Task: estimate the PBEsol on HSE06 bands + SOC result for AlB3N4 (space group P-43m, cubic).
Answer: electron mobility at 300 K (mean over directions) 745.6 cm²/(V s) and hole mobility at 300 K (mean over directions) 142.5 cm²/(V s)

Q: What does PBEsol on HSE06 bands + SOC give for magnesium germanium nitride (space group R-3m, rhombohedral)?
A: The electron mobility at 300 K (mean over directions) is 405.8 cm²/(V s), the electron mobility at 300 K (in the basal plane) is 453.3 cm²/(V s), the electron mobility at 300 K (along c) is 310.7 cm²/(V s), the hole mobility at 300 K (mean over directions) is 72.22 cm²/(V s), the hole mobility at 300 K (in the basal plane) is 99.04 cm²/(V s) and the hole mobility at 300 K (along c) is 18.58 cm²/(V s).

Q: What does PBEsol on HSE06 bands + SOC give for B2PSb (space group R3m)?
A: The electron mobility at 300 K (mean over directions) is 565.8 cm²/(V s), the electron mobility at 300 K (in the basal plane) is 548.1 cm²/(V s), the electron mobility at 300 K (along c) is 601.1 cm²/(V s), the electron mobility at 300 K (in the strained plane, on average) is 548.1 cm²/(V s) and the electron mobility at 300 K (normal to the strained plane) is 601.1 cm²/(V s).

Q: What does PBEsol on HSE06 bands + SOC give for alpha-alane (aluminium hydride)?
A: The electron mobility at 300 K (mean over directions) is 636.1 cm²/(V s), the electron mobility at 300 K (in the basal plane) is 438.4 cm²/(V s), the electron mobility at 300 K (along c) is 1032 cm²/(V s), the electron mobility at 300 K (in the strained plane, on average) is 735.0 cm²/(V s) and the electron mobility at 300 K (normal to the strained plane) is 438.4 cm²/(V s).

Task: estimate the PBEsol on HSE06 bands + SOC result for B4 magnesium sulphide.
Answer: electron mobility at 300 K (mean over directions) 188.8 cm²/(V s), electron mobility at 300 K (in the basal plane) 203.8 cm²/(V s), electron mobility at 300 K (along c) 158.8 cm²/(V s), hole mobility at 300 K (mean over directions) 16.37 cm²/(V s), hole mobility at 300 K (in the basal plane) 8.093 cm²/(V s) and hole mobility at 300 K (along c) 32.93 cm²/(V s)

Task: estimate the PBEsol on HSE06 bands + SOC result for YScN2 (space group P3m1, trigonal).
Answer: electron mobility at 300 K (mean over directions) 75.20 cm²/(V s), electron mobility at 300 K (in the basal plane) 66.17 cm²/(V s), electron mobility at 300 K (along c) 93.25 cm²/(V s), hole mobility at 300 K (mean over directions) 113.8 cm²/(V s), hole mobility at 300 K (in the basal plane) 62.58 cm²/(V s) and hole mobility at 300 K (along c) 216.1 cm²/(V s)

Q: What does PBEsol on HSE06 bands + SOC give for wurtzite GaN (space group P63mc) (-1% uniaxial strain along [0001])?
A: The electron mobility at 300 K (mean over directions) is 1563 cm²/(V s), the electron mobility at 300 K (along the stress) is 1348 cm²/(V s), the electron mobility at 300 K (across the stress, on average) is 1671 cm²/(V s), the hole mobility at 300 K (mean over directions) is 76.12 cm²/(V s), the hole mobility at 300 K (along the stress) is 112.3 cm²/(V s) and the hole mobility at 300 K (across the stress, on average) is 58.02 cm²/(V s).
Measurements on unstrained GaN (P63mc) find an electron mobility of 1000 cm²/(V s) (bulk). Measurements on unstrained GaN (wurtzite, P63mc) find a hole mobility of 30 cm²/(V s) (300 K).

Q: What does PBEsol on HSE06 bands + SOC give for wurtzite InN (space group P63mc) (at 20 GPa)?
A: The electron mobility at 300 K (mean over directions) is 1748 cm²/(V s), the electron mobility at 300 K (in the basal plane) is 1990 cm²/(V s), the electron mobility at 300 K (along c) is 1264 cm²/(V s), the hole mobility at 300 K (mean over directions) is 46.40 cm²/(V s), the hole mobility at 300 K (in the basal plane) is 55.37 cm²/(V s) and the hole mobility at 300 K (along c) is 28.46 cm²/(V s).
In experiments on InN (wurtzite, P63mc), the electron mobility is 3200 cm²/(V s) (298 K, low doping). In experiments on InN (wurtzite, P63mc) at ambient pressure, the electron mobility is 3200 cm²/(V s) and the hole mobility is 30 cm²/(V s) (300 K).

Task: estimate the PBEsol on HSE06 bands + SOC result for SrGaSiH (space group P3m1) (+1% biaxial strain in the (0001) plane).
Answer: electron mobility at 300 K (mean over directions) 247.4 cm²/(V s), electron mobility at 300 K (in the strained plane, on average) 324.6 cm²/(V s), electron mobility at 300 K (normal to the strained plane) 92.82 cm²/(V s), hole mobility at 300 K (mean over directions) 275.7 cm²/(V s), hole mobility at 300 K (in the strained plane, on average) 303.1 cm²/(V s) and hole mobility at 300 K (normal to the strained plane) 221.0 cm²/(V s)

Q: What does PBEsol on HSE06 bands + SOC give for cubic lithium sulphide (biaxially strained by -1.5% in the (110) plane)?
A: The electron mobility at 300 K (mean over directions) is 147.4 cm²/(V s), the electron mobility at 300 K (in the strained plane, on average) is 140.6 cm²/(V s) and the electron mobility at 300 K (normal to the strained plane) is 161.0 cm²/(V s).

Task: estimate the PBEsol on HSE06 bands + SOC result for alpha-magnesium dihydride (space group P4_2/mnm, tetragonal).
Answer: electron mobility at 300 K (mean over directions) 171.2 cm²/(V s), electron mobility at 300 K (in the basal plane) 162.8 cm²/(V s), electron mobility at 300 K (along c) 188.0 cm²/(V s), electron mobility at 300 K (along the stress) 162.8 cm²/(V s) and electron mobility at 300 K (across the stress, on average) 175.4 cm²/(V s)

Task: estimate the PBEsol on HSE06 bands + SOC result for zinc-blende ZnSe (space group F-43m) (at 2 GPa).
Answer: electron mobility at 300 K (mean over directions) 842.2 cm²/(V s) and hole mobility at 300 K (mean over directions) 88.33 cm²/(V s)
In the lab, ZnSe (F-43m) shows an electron mobility of 530 cm²/(V s) (300 K, undoped) and a hole mobility of 28 cm²/(V s) (300 K, undoped).

Q: What does PBEsol on HSE06 bands + SOC give for ordered Mg0.75Zn0.25O (space group I4/mmm, tetragonal) (biaxially strained by +2.4% in the (001) plane)?
A: The electron mobility at 300 K (mean over directions) is 209.7 cm²/(V s), the electron mobility at 300 K (in the strained plane, on average) is 211.9 cm²/(V s) and the electron mobility at 300 K (normal to the strained plane) is 205.3 cm²/(V s).

Task: estimate the PBEsol on HSE06 bands + SOC result for ZnO (space group F-43m).
Answer: electron mobility at 300 K (mean over directions) 310.2 cm²/(V s), electron mobility at 300 K (in the strained plane, on average) 310.2 cm²/(V s) and electron mobility at 300 K (normal to the strained plane) 310.2 cm²/(V s)
As measured, ZnO (zincite, P63mc) has an electron mobility of 200 cm²/(V s) (lattice mobility).

Task: estimate the PBEsol on HSE06 bands + SOC result for ordered Ge0.5Si0.5C (space group R3m, rhombohedral) (biaxially strained by -1.2% in the (11-20) plane) (remark: doubtful).
Answer: electron mobility at 300 K (mean over directions) 818.4 cm²/(V s), electron mobility at 300 K (in the strained plane, on average) 847.4 cm²/(V s), electron mobility at 300 K (normal to the strained plane) 760.6 cm²/(V s), hole mobility at 300 K (mean over directions) 469.8 cm²/(V s), hole mobility at 300 K (in the strained plane, on average) 528.1 cm²/(V s) and hole mobility at 300 K (normal to the strained plane) 353.2 cm²/(V s)

Task: estimate the PBEsol on HSE06 bands + SOC result for magnesia (sheared by +4.5% between the [001] and [110] axes).
Answer: electron mobility at 300 K (mean over directions) 298.0 cm²/(V s)
Experimentally, unstrained MgO (rocksalt, Fm-3m) has an electron mobility of 10 cm²/(V s) (300 K, Hall mobility).

Task: estimate the PBEsol on HSE06 bands + SOC result for zinc-blende GaP (space group F-43m).
Answer: electron mobility at 300 K (mean over directions) 278.6 cm²/(V s), electron mobility at 300 K (in the strained plane, on average) 278.6 cm²/(V s), electron mobility at 300 K (normal to the strained plane) 278.6 cm²/(V s), hole mobility at 300 K (mean over directions) 239.6 cm²/(V s), hole mobility at 300 K (in the strained plane, on average) 239.6 cm²/(V s) and hole mobility at 300 K (normal to the strained plane) 239.6 cm²/(V s)
Experimentally, it has an electron mobility of 150 cm²/(V s) (298 K) and a hole mobility of 150 cm²/(V s) (300 K, handbook's upper value for pure samples).

Q: What does PBEsol on HSE06 bands + SOC give for platinum monosulfide (space group P4_2/mmc, tetragonal)?
A: The electron mobility at 300 K (mean over directions) is 385.2 cm²/(V s), the electron mobility at 300 K (in the basal plane) is 261.9 cm²/(V s), the electron mobility at 300 K (along c) is 631.6 cm²/(V s), the electron mobility at 300 K (along the stress) is 631.6 cm²/(V s) and the electron mobility at 300 K (across the stress, on average) is 261.9 cm²/(V s).

Q: What does PBEsol on HSE06 bands + SOC give for tetragonal germanium oxide (pressurized to 1.5 GPa)?
A: The electron mobility at 300 K (mean over directions) is 397.2 cm²/(V s), the electron mobility at 300 K (in the basal plane) is 348.4 cm²/(V s) and the electron mobility at 300 K (along c) is 494.8 cm²/(V s).

Q: What does PBEsol on HSE06 bands + SOC give for AlBN2 (space group P-4m2)?
A: The electron mobility at 300 K (mean over directions) is 446.3 cm²/(V s), the electron mobility at 300 K (in the basal plane) is 449.9 cm²/(V s) and the electron mobility at 300 K (along c) is 439.1 cm²/(V s).

Q: What does PBEsol on HSE06 bands + SOC give for β-carborundum?
A: The electron mobility at 300 K (mean over directions) is 2017 cm²/(V s), the electron mobility at 300 K (in the strained plane, on average) is 2017 cm²/(V s), the electron mobility at 300 K (normal to the strained plane) is 2017 cm²/(V s), the hole mobility at 300 K (mean over directions) is 168.6 cm²/(V s), the hole mobility at 300 K (in the strained plane, on average) is 168.6 cm²/(V s) and the hole mobility at 300 K (normal to the strained plane) is 168.6 cm²/(V s).
Experiment gives SiC (F-43m) an electron mobility of 1000 cm²/(V s) (3C, 300 K, Hall mobility) and a hole mobility of 40 cm²/(V s) (3C, 300 K, maximum).

Task: estimate the PBEsol on HSE06 bands + SOC result for rock-salt strontium monoselenide (-2.4% axial strain in the [110] direction).
Answer: electron mobility at 300 K (mean over directions) 56.08 cm²/(V s), electron mobility at 300 K (along the stress) 56.81 cm²/(V s) and electron mobility at 300 K (across the stress, on average) 55.72 cm²/(V s)

Q: What does PBEsol on HSE06 bands + SOC give for GaBP2 (space group P3m1, trigonal)?
A: The electron mobility at 300 K (mean over directions) is 472.9 cm²/(V s), the electron mobility at 300 K (in the basal plane) is 467.1 cm²/(V s), the electron mobility at 300 K (along c) is 484.4 cm²/(V s), the hole mobility at 300 K (mean over directions) is 633.0 cm²/(V s), the hole mobility at 300 K (in the basal plane) is 754.9 cm²/(V s) and the hole mobility at 300 K (along c) is 389.4 cm²/(V s).

Q: What does PBEsol on HSE06 bands + SOC give for indium(III) phosphide (-2.4% axial strain in the [111] direction)?
A: The electron mobility at 300 K (mean over directions) is 3590 cm²/(V s), the electron mobility at 300 K (along the stress) is 3411 cm²/(V s), the electron mobility at 300 K (across the stress, on average) is 3680 cm²/(V s), the hole mobility at 300 K (mean over directions) is 346.9 cm²/(V s), the hole mobility at 300 K (along the stress) is 767.5 cm²/(V s) and the hole mobility at 300 K (across the stress, on average) is 136.6 cm²/(V s).
Experiment gives unstrained InP (F-43m) an electron mobility of 4500 cm²/(V s) (298 K, representative value). Experiment gives unstrained InP (cubic, F-43m) a hole mobility of 150 cm²/(V s) (300 K).